Li7BiSe2 in Immm / r2SCAN meta-GGA / mean atomic volume: 18.6 Å³ per atom
HgAl2S4 in I-42m / HSE06 hybrid DFT / calculated bandgap: 3.04 eV
Rb2CaSbO3F3 in R3m / HSE06 hybrid DFT / calculated Eg^dir: 4.58 eV / calculated Eg (with SOC): 4.58 eV
Cs4CaI6 in R-3c / r2SCAN+rVV10 / formation enthalpy: -1.82 eV per atom
Er2Ru2Sn in C2/c, (11-1) surface / RPBE / ΔE_N (RPBE): -0.93 eV
BaLaF5 in P63/mmc / r2SCAN+U / formation enthalpy: -4.32 eV per atom
KCa2La2BiFe2TiO12 in P-1 / r2SCAN meta-GGA / compression modulus: 92 GPa
HfBe2 in P6/mmm, (11-22) facet / r2SCAN meta-GGA / surface energy σ: 2.34 J m⁻²
PrNiBi in F-43m, elements: metals / r2SCAN+rVV10 (remark: another defect is cheaper) / minimum anti-site pair energy: 6.11 eV
LaDyO2Cl2 in P4/nmm / r2SCAN+rVV10 (remark: 4f moments left out) / magnetic moment per atom: 0.00 Bohr magnetons per atom
K2SeS4 in P21212 / rev-vdW-DF2 / mean atomic volume: 31.8 Å³ per atom
(COS)(CO2)5 in P21 / r2SCAN+rVV10 / compression modulus: 10 GPa
GdBi11O12(SO3)6 in P1 / r2SCAN meta-GGA / calculated bandgap: 2.95 eV
KBaSnNbO6 in P4/nmm / r2SCAN meta-GGA / calculated density: 5.97 g/cm3 / E_coh: 5.60 eV per atom
NaBiS2 in I41/amd / r2SCAN meta-GGA / calculated density: 5.24 g/cm3 / formation energy with respect to competing phases: 24 meV/atom
Ca3GdAgPd11O16 in Cm / r2SCAN meta-GGA (remark: the magnetic order is undecided) / magnetic moment per atom: 0.22 Bohr magnetons per atom
RhPtGe2 in Pmn21, (111) facet / r2SCAN meta-GGA / surface energy σ: 1.58 J m⁻²
MgBeSi2P4 in I-4 / LAK / calculated density: 2.34 g/cm3 / formation energy with respect to competing phases: 52 meV/atom
Zr3Fe2Ge2Si in Cmcm / r2SCAN meta-GGA / calculated density: 6.95 g/cm3 / formation energy with respect to competing phases: 69 meV/atom / E_coh: 5.50 eV per atom / total DOS at the Fermi energy: 0.35 per eV per atom
RaAg2GeS4 in I222 / a search for surface states (r2SCAN) (remark: may differ on a face or cut of like energy) / calculated energy range of the band gap covered by surface states: 0.00 eV / calculated extent of occupied surface states into the band gap: 0.00 eV / calculated intrusion of empty surface bands into the bulk gap: 0.00 eV
Ba2As in R-3m / r2SCAN+rVV10 / mean atomic volume: 50.4 Å³ per atom; vs experimental value: Ba2As (I4/mmm): volume 38.07 Å³/atom (diffraction)
KIn(SH)4 in I-4 / derived from HSE06, and from the study of self-trapping (r2SCAN+rVV10, with the carrier's self-interaction removed), with any spin-orbit correction / calculated conduction band minimum relative to the small hole polaron level, with any spin-orbit correction to Eg: 2.39 eV
NaLiS in P4/nmm / TDDFT on the F centre (PBE0, in an embedded cluster) / average TD-DFT excitation energy of the F-center absorption band: 2.92 eV / position of the lowest-energy component of the F-center band from time-dependent DFT: 2.69 eV / F-centre absorption band splitting by time-dependent density functional theory: 0.36 eV
SrLa4Al6O16 in Pm, neutral missing O atom, O-rich / r2SCAN meta-GGA / formation enthalpy: 6.46 eV
AlTaO4 in I41md / r2SCAN+rVV10 / electron density-of-states effective mass: 1.58 m₀ / m*_DOS,h: 1.77 m₀ / smallest vertical gap to the next band up among states near the conduction band edge: 0.59 eV / smallest principal value of the conduction-band effective mass tensor: 0.71 m₀ / largest principal value of the conduction-band effective mass tensor: 2.43 m₀ / splitting between the spin-up and spin-down conduction band minima: 0.00 eV
KIrSb in P4/nmm / r2SCAN+rVV10 / compression modulus: 23 GPa
Zn2GaF7 in P-1 / r2SCAN meta-GGA / magnetic moment per atom: 0.00 Bohr magnetons per atom
BaTaO3 in Pm-3m, neutral O vacancy / r2SCAN with the RPA's correction / oxygen vacancy energy E_vac with the random-phase approximation (RPA) correction: 6.85 eV
NdSb5O12 in R-3m / HSE06 hybrid DFT (remark: 4f levels left out) / calculated bandgap: 4.69 eV
PrNi5 in P6/mmm, (0001) facet / learned potential, on a structure that it relaxed and DFT didn't / C adsorption energy from a machine-learned potential (geometry optimized with that potential, not DFT): 1.88 eV / O adsorption energy from a machine-learned potential (geometry optimized with that potential, not DFT): -1.09 eV / MLIP-predicted adsorption energy difference (C minus O) at the MLIP-optimized geometry without DFT reoptimization: 2.98 eV
SrLaYO4 in Pnma / HSE06 hybrid DFT / calculated Eg^dir: 4.85 eV / calculated Eg (with SOC): 4.84 eV
Cu2Sb in P4/nmm / r2SCAN meta-GGA / calculated density: 8.53 g/cm3 / E_coh: 3.41 eV per atom / total DOS at the Fermi energy: 0.272 per eV per atom; vs experimental value: density 8.339 g/cm³